| compound | space group | case | functional | remark | result | experiment |
|---|---|---|---|---|---|---|
| monoclinic ordered Sn0.25Ge0.25Si0.5O2 | Pm | - | revPBE+D3(BJ) | - | mean electron effective mass 0.31 m_e | - |
| tetragonal NbW2Ge3Si3 | I4mm | - | r²SCAN | - | volume 14.6 Å³/atom | - |
| SiC | P3m1 | - | GGA-PBE | - | theoretical smallest direct gap 2.858 eV | SiC (3C, F-43m): smallest direct gap 6.0 eV (298 K) |
| orthorhombic Cu3PSb | Pmm2 | - | GGA-PBE | - | bulk modulus 78 GPa | - |
| orthorhombic ordered InP0.8As0.2 | Imm2 | under uniaxial strain of -1.5% in the [010] direction | GFN1-xTB (tight binding) | - | volume 26.7 Å³/atom | - |
| rhombohedral ordered Ga0.25In0.75As | R3m | - | GGA-PBEsol | - | volume 27.4 Å³/atom | - |
| rhombohedral LaY4P5 | R-3m | - | SevenNet-0 (machine-learned potential) | without LO-TO splitting | highest zone-center phonon frequency 299 cm-1 | - |
| monoclinic Be3Zn3S4Se2 | Cm | - | HSE06@PBE | - | theoretical smallest direct gap 3.955 eV | - |
| trigonal Ag3In | P-3m1 | -1.2% equibiaxial strain in (0001) | r²SCAN | - | lowest optical phonon at the zone centre (negative if imaginary) 44.14 cm⁻¹ | - |
| B1 strontium monotelluride | - | -1.2% equibiaxial strain in (111) | PBE0 | - | theoretical band gap 2.97 eV | unstrained SrTe (Fm-3m): smallest direct gap 3.6 eV (optical spectroscopy) |
| rhombohedral ScIn2AlO6 | R3 | - | GGA-PBE | - | mean electron effective mass 0.32 m_e | - |
| W2S3Se | P3m1 | - | GFN1-xTB (tight binding) | - | mean electron effective mass 0.60 m_e | - |
| Mo3IrPt2Si3 | P3m1 | - | GGA-PBE | - | density of states within about 0.2 eV of the Fermi level 0.429 states/eV per atom | - |
| hexagonal BaLa3As3S | P-6m2 | - | PBE0 | - | theoretical smallest direct gap 2.436 eV | - |
| rhombohedral BaTiO3 | R3m | +1% biaxial strain in the (0001) plane | PBE0 | - | theoretical band gap 4.80 eV | unstrained BaTiO3 (tetragonal, P4mm): band gap 3.3 eV |
| tetragonal ordered Hf0.5Ti0.5O2 | P4/mmm | - | HSE | - | theoretical smallest direct gap 2.984 eV | - |
| LiBiCl4 | - | sheet | GGA-PBE | - | lattice constant a 3.985 Å; lattice constant b 6.842 Å; mean distance to the nearest neighbour 2.689 Å; height between the outermost atoms 3.122 Å; shortest distance from Cl to its first shell of neighbours 2.635 Å; longest distance from Cl to its first shell of neighbours 2.776 Å | - |
| orthorhombic ordered In0.25Ga0.75Sb | Pmm2 | - | PET-OMAD-S (machine-learned potential) | - | formation energy -0.10 eV/atom | - |
| zeta′-Au5Sn | - | - | GGA-PBE | - | density of states within about 0.2 eV of the Fermi level 0.269 states/eV per atom | - |
| hexagonal indium(II) telluride (InTe) | P-6m2 | - | PBE0@PBE | - | theoretical smallest direct gap 1.339 eV | InTe (I4/mcm): band gap 0.22 eV (polycrystal, optical absorption) |
| cubic MnFe | Pm-3m | under uniaxial strain of +1.5% in the [111] direction | DFT-LDA | - | density of states within about 0.2 eV of the Fermi level 1.201 states/eV per atom; mean Fermi velocity 2.957 10⁵ m/s; spin polarisation near the Fermi level 51.28 %; largest spin moment on one atom 1.630 μB | - |
| orthorhombic WVC2 | Pmm2 | - | PET-OMat-S (machine-learned potential) | - | formation energy -0.19 eV/atom | - |
| Zn2SSe | I-42m | - | GGA-PBEsol | - | energy relative to the P-4m2 order with 33% unlike pairs -0.647 meV/atom | - |
| wurtzite magnesium selenide | - | - | PET-OMat-S (machine-learned potential) | - | formation energy -1.26 eV/atom | MgSe (phase not stated): formation enthalpy -272.9 kJ/mol |